First-principles data

* RhPt (#166), (10-10) surface plane, slab thickness = 4.7 Å: DFT (PBEsol) work function φ 5.40 eV
* Nb2O5 (Pmmn), (010) surface, 12.9 Å film: DFT (PBE) ionization potential (IP) 5.89 eV [lab value: Nb2O5 (phase not stated): ionisation energy = 7.79 eV]
* ordered Ge0.5Si0.5O2 (#113), (001) surface plane, slab thickness = 16.7 Å: DFT (PBEsol) computed energy band gap 0.93 eV
* Ga2AlPAs2 (#119), (100) surface plane, slab thickness = 7.9 Å: HSE06@PBE computed energy band gap 1.75 eV
* TaSn2S5Se (#8), freestanding sheet, 1 ML: PBE+D3(BJ) ΔH_f -0.59 eV/atom
* Sb2STe2 (R3m), sheet, 2 layers: PBE+D3(BJ) average nearest-neighbour interatomic distance 2.899 Å, height difference Δz between the highest and lowest atoms 16.83 Å, average interlayer spacing 9.695 Å
* cubic Sr2NiWO6 (#225): HSE06 hybrid DFT maximum site-projected spin moment 1.733 Bohr magnetons [lab value: Sr2NiWO6 (tetragonal B-site ordered double perovskite, I4/m): ordered moment = 1.9 μB (for Ni, 1.5 K, neutron powder diffraction)]
* TiVO4 (I-4m2), (100) surface, 3.8 Å film: DFT (PBE) average DOS within approximately ±0.2 eV of the Fermi level 0.560 states/eV per atom, spin polarization near the Fermi level 76.72 %, maximum site-projected spin moment 0.515 Bohr magnetons
* MoCrSi2 (P21), (001) surface, 14.1 Å film: DFT (PBEsol) (remark: doubtful) average DOS within approximately ±0.2 eV of the Fermi level 0.844 states/eV per atom
* BiSbS3 (#8), freestanding sheet, 1 ML: PBE+D3 (remark: doubtful) electron affinity χ 5.08 eV
* NiFe (#12), (100) surface plane, slab thickness = 4.1 Å: DFT (PBEsol) average DOS within approximately ±0.2 eV of the Fermi level 1.156 states/eV per atom, spin polarization near the Fermi level -70.58 %, maximum site-projected spin moment 2.796 Bohr magnetons
* IrCoAl2 (#225), (110) surface plane, slab thickness = 16.5 Å: MACE-MPA-0 (machine-learned potential) surface energy 1.94 J m-2
* C49-TiSi2, (001) surface plane, slab thickness = 8.8 Å: optB88-vdW (remark: doubtful: it includes the strain energy of another functional's geometry) surface energy 1.62 J m-2
* Ca6Ag6SbAsP4 (#174): DFT (PBEsol) Voigt–Reuss–Hill shear modulus 42.73 GPa, E_VRH 107.1 GPa, highest phonon frequency at q = 0 for the cell used in the calculation 265.1 1/cm, excess enthalpy over a mechanical mixture of P-62m Ca3Ag3AsP2 and P-62m Ca3Ag3SbP2 3.851 meV atom⁻¹, polycrystalline Poisson's ratio ν (Hill average) 0.253, longitudinal sound velocity v_l (polycrystalline) 4.839 km/s
* LiCuAgTeS3I (#1): PBE+D3 (remark: doubtful: it includes the strain energy of another functional's geometry) ΔH_f -0.41 eV/atom
* Zr2TaC3 (P-3m1), neutral C vacancy (next to 3 Ta and 3 Zr), 24-atom cell, from the pure elements: r2SCAN meta-GGA E_form 1.43 eV